Calculated properties

formula & space group & case & theory & result & experimental value \\
\hline
InLuSr2Te4 & P2/m, monoclinic & - & HSE06 & computed min. direct gap 1.028 eV; median photon energy of the optical transitions 4.633 eV & - \\
CdGeO3 (cadmium metagermanate) & R3c, rhombohedral & same cell size and shape as ZnGeO3 & HSE06 & computed min. direct gap 3.867 eV; median photon energy of the optical transitions 12.42 eV & - \\
GaScY6N8 & P2/m, monoclinic & - & r2SCAN0 & computed min. direct gap 2.310 eV & - \\
GaIn2BN4 & R3m, rhombohedral & - & HSE06 & computed min. direct gap 1.458 eV & - \\
Rb2AsGeH & P21/m, monoclinic & - & PBEsol+D3(BJ) & computed min. direct gap 0.158 eV & - \\
Nb2O5 & P-1 & - & M06 & computed min. direct gap 5.502 eV & Nb2O5 (orthorhombic, Pbam): band gap 3.5 eV \\
wurtzite ZnTe & P63mc & - & B3PW91 & computed min. direct gap 2.479 eV & ZnTe (P63mc): band gap 2.3 eV (nanostructure, micro-photoluminescence of single nanowires at room temperature) \\
Cu3Na3As2Se2S6 & P1, triclinic & same cell size and shape as Na3Cu3P2Se2S6 & B3LYP & computed min. direct gap 2.353 eV & - \\